Calculated properties

* Rb3LuF6 (#12), (010) face, d_slab = 9.9 Å: HISS CBM depth below vacuum 1.57 eV
* Ba2PoMnO6 (#225): r2SCAN (remark: not the ground state) formation energy -2.26 eV/atom
* CrTaC2 (#166): TM mean density of states in a window of roughly ±0.4 eV centred on EF 0.445 states/eV per atom, spin polarization ratio near the Fermi energy 31.30 %, maximum site-projected spin moment 1.974 μB
* KMnSbI6 (#149), (11-20) face, d_slab = 15.1 Å: PBEsol valence band maximum below the vacuum level 5.62 eV
* NiAg2Cu4 (#107): TM (remark: doubtful: it includes the strain energy of another functional's geometry) formation energy 0.07 eV/atom
* MgLa2VO6 (#148): HSE06 maximum site-projected spin moment 0.834 μB
* rhombohedral HoOF, (10-11) face, d_slab = 9.7 Å: PBEsol valence band maximum below the vacuum level 4.21 eV
* Hf4CuGaC2 (P-6m2), Ni substituting for Cu, 1 in 4: r2SCAN+rVV10 mean density of states in a window of roughly ±0.4 eV centred on EF 0.423 states/eV per atom
* FeOCl-type ZrNCl, freestanding sheet, 3-layer stack: HSE06+D3(BJ) calculated minimum direct band gap 2.913 eV, hole eff. mass (directional harmonic avg.) 0.461 m_e; vs experiment: bulk ZrNCl (R-3m): smallest direct gap 3.4 eV (at an unstated temperature, by optical absorption)
* YCo2Si2 (#139), (100) face, d_slab = 11.5 Å: PBEsol mean density of states in a window of roughly ±0.2 eV centred on EF 0.751 states/eV per atom
* TiAgZnIn (P4mm), (110) surface, 6.3 Å film: PBEsol E_vac − EF 4.26 eV
* Rb4SeTe (#166): PET-MAD-S 1.6 (machine-learned potential) formation energy -1.24 eV/atom
* Zr4Al (#87), (001) face, d_slab = 6.4 Å: TM (remark: doubtful: it includes the strain energy of another functional's geometry) surface energy 1.82 J m⁻²
* Y5Ir2Sb (I4/mcm): vdW-DF-cx mean density of states in a window of roughly ±0.4 eV centred on EF 0.877 states/eV per atom
* TaRuGe (#187), (11-20) face, d_slab = 10.6 Å: WC (remark: doubtful: it includes the strain energy of another functional's geometry) surface energy 2.52 J m⁻²
* MgAs2, thin film exposing the (001) face, ~8 Å thick, outermost As replaced by Bi: r2SCAN valence band maximum below the vacuum level 4.39 eV
* Pt2Al3 (P-3m1), neutral Pt-on-Al antisite (11-fold site), 45-atom cell, Pt-rich: PET-OMAD-S (machine-learned potential) ΔEf -0.36 eV
* HgBa2CuO4 (#123), Au substitutional on Cu, 1/4 substitution: r2SCAN unit-cell parameter a 3.946 Å, length of lattice vector c 9.661 Å, average distance from the impurity site to the 4 nearest atoms 2.040 Å, change in cell volume per atom 3.099 %
* HfAuAg (#129), Ni substitutional on Au, 1/8 substitution: LDA mean density of states in a window of roughly ±0.4 eV centred on EF 0.422 states/eV per atom
* Pt5Zn3 (Cmmm), neutral Zn vacancy (next to 10 Pt and 2 Zn), 32-atom cell, Pt-rich: r2SCAN ΔEf 0.95 eV
* Ni5Co6 (#12): PBEsol total magnetic moment per atom 1.18 μ_B/atom
* Ru2Pt3 (R-3m), (10-11) surface, 4.7 Å film: HSE06 calculated bandgap energy 0.00 eV
* Ba2GeTe4 (P21/m): r2SCAN volume per atom 38.9 Å3/atom
* Mn6Co5Ni (#71): HISS calculated bandgap energy 0.00 eV